SnBrI (No. 156) by rev-vdW-DF2 => incompressibility 15 GPa
emplectite (CuBiS$_2$), +2.4% isotropic strain within the (001) plane by PBEsol+U => theoretical E$_g$^dir 0.724 eV; vs measured: unstrained CuBiS2 (Pnma): band gap = 1.65 eV
Ba2SnTiO6 (P4/mmm), started as Pmm2 by r2SCAN meta-GGA => E$_f$ -2.93 eV atom⁻¹
Sc$_2$TaVO$_8$ (No. 82), -1% isotropic strain within the (001) plane by DFT (PBEsol) => conduction-band effective mass 3.21 m₀
In$_7$PAs$_6$ (No. 146) by PET-OMat-S (machine-learned potential) => E$_f$ -0.23 eV atom⁻¹
TaNbW2Se8 (Pmm2), -0.8% biaxial strain in the (010) plane by rev-vdW-DF2 => lattice constant a 3.346 Å, b 12.99 Å, unit-cell parameter c 5.805 Å, volumetric mass density 8.379 g/cc, average nearest-neighbor distance 2.568 Å, shortest bond length from Ta to its first coordination sphere 2.576 Å
C$_2$GeSi (No. 12) by DFT (PBE) => E$_f$ 0.47 eV atom⁻¹
MnCoTe$_2$ (No. 51), -2% isotropic strain within the (001) plane by DFT (PBEsol) => lattice constant a 5.179 Å, b 3.808 Å, unit-cell parameter c 7.000 Å, volumetric mass density 8.879 g/cc, average nearest-neighbor distance 2.576 Å, shortest bond length from Te to its first coordination sphere 2.569 Å
HgCdSe$_2$ (No. 186) by Stillinger-Weber (force field) => VRH shear modulus G 24.62 GPa, aggregate Young's modulus Y (VRH) 63.88 GPa, elastic tensor component C$_{11}$ 87.34 GPa, elastic tensor component C$_{12}$ 37.03 GPa, elastic tensor component C$_{13}$ 33.36 GPa, elastic tensor component C$_{33}$ 91.07 GPa
MgGeNSb (No. 156) by MACE-MPA-0 (machine-learned potential) => VRH shear modulus G 24.48 GPa, aggregate Young's modulus Y (VRH) 63.00 GPa, elastic tensor component C$_{11}$ 93.05 GPa, elastic tensor component C$_{12}$ 39.49 GPa, elastic tensor component C$_{13}$ 21.85 GPa, elastic tensor component C$_{33}$ 92.07 GPa
cubic ReO$_3$ (No. 221), +2% [001] uniaxial strain by DFT (PBE) => cell volume per atom 13.8 Å³ per atom; vs measured: unstrained ReO3 (Pm-3m): volume = 13.02 Å³/atom (diffraction)
BeCd2Te3 (P3m1) by PBE+D3 => E$_f$ -0.31 eV atom⁻¹
SrYCoO$_4$ (No. 107) by PW91 => theoretical E$_{gap}$ 0.00 eV
Cu$_6$InBi (No. 25), -1.5% isotropic strain within the (001) plane by PET-MAD-S 1.6 (machine-learned potential) => cell volume per atom 14.8 Å³ per atom
K$_2$VSi$_3$O$_9$ (No. 146) by PBE+U => lattice constant a 10.15 Å, unit-cell parameter c 14.97 Å
Al$_4$PAsSb$_2$ (No. 156) by r2SCAN meta-GGA => cell volume per atom 25.4 Å³ per atom
Co4GeSi (P-6m2) by DFT-LDA (remark: doubtful: it includes the strain energy of another functional's geometry) => E$_f$ -0.34 eV atom⁻¹
V$_6$CN$_2$ (No. 149) by r2SCAN meta-GGA (remark: doubtful: it includes the strain energy of another functional's geometry) => E$_f$ -0.95 eV atom⁻¹
CsCl-type RuGa by RPBE => density of states within about 0.2 eV of the Fermi energy 0.950 states/eV per atom, mean Fermi velocity ⟨v$_F$⟩ 4.563 10⁵ m/s
HfSnGe$_2$O$_8$ (No. 82) by MACE-MPA-0 (machine-learned potential) => lowest q = 0 optical phonon frequency ν$_{opt}$ (minus sign if imaginary) 118.4 cm⁻¹
HfNb$_3$Si$_8$ (No. 21) by PET-MAD-S 1.6 (machine-learned potential) => lowest q = 0 optical phonon frequency ν$_{opt}$ (minus sign if imaginary) 114.2 cm⁻¹
CaTlBi (F-43m) by PBE+D3 (remark: without LO-TO splitting) => top zone-centre optical mode 119 cm⁻¹
Nb$_2$TiWO$_8$ (No. 8) by DFT (PBEsol) => mean bond length between the W site and its 6 nearest neighbours 2.017 Å
In$_2$Ga$_3$Sb$_5$ (No. 160), (0001) in-plane biaxial strain of +2%, no out-of-plane cell relaxation by SevenNet-l3i5 (machine-learned potential) => E(ε) − E(0) 6.118 meV/atom, avg. in-plane stress (+ = tension) 1.481 GPa
InGaTe$_3$ (No. 8) by DFT-LDA => volumetric mass density 6.364 g/cc, average nearest-neighbor distance 2.733 Å, lattice constant a 17.26 Å, b 4.245 Å, unit-cell parameter c 8.289 Å, ∠(a, c) of the conventional cell 102.8 degrees
MgZn4SnO6 (P3m1) by DFT (PBE) => cell volume per atom 13.3 Å³ per atom
Pb2GeSe3 (P-3m1), P-3m1 order with 17% unlike pairs by DFT (PBEsol) => E$_f$ -0.42 eV atom⁻¹
TiAl (No. 65) by PET-OMAD-S (machine-learned potential) => E$_f$ -0.41 eV atom⁻¹; vs measured: TiAl (L10 (γ), P4/mmm): formation enthalpy = -75.3 kJ/mol, or -0.39 eV/atom (298 K)
ZrTi$_3$V$_2$N$_6$ (No. 25) by GFN1-xTB (tight binding) => cell volume per atom 8.7 Å³ per atom
Ga$_4$As$_3$Sb (No. 38) by PET-OMat-S (machine-learned potential) => cell volume per atom 25.4 Å³ per atom
RuIr (No. 164) by DFT (PBEsol) => E$_f$ -0.02 eV atom⁻¹
IrCo$_3$ (No. 221) by DFT (PBEsol) => density of states within about 0.2 eV of the Fermi energy 1.537 states/eV per atom, mean Fermi velocity ⟨v$_F$⟩ 2.939 10⁵ m/s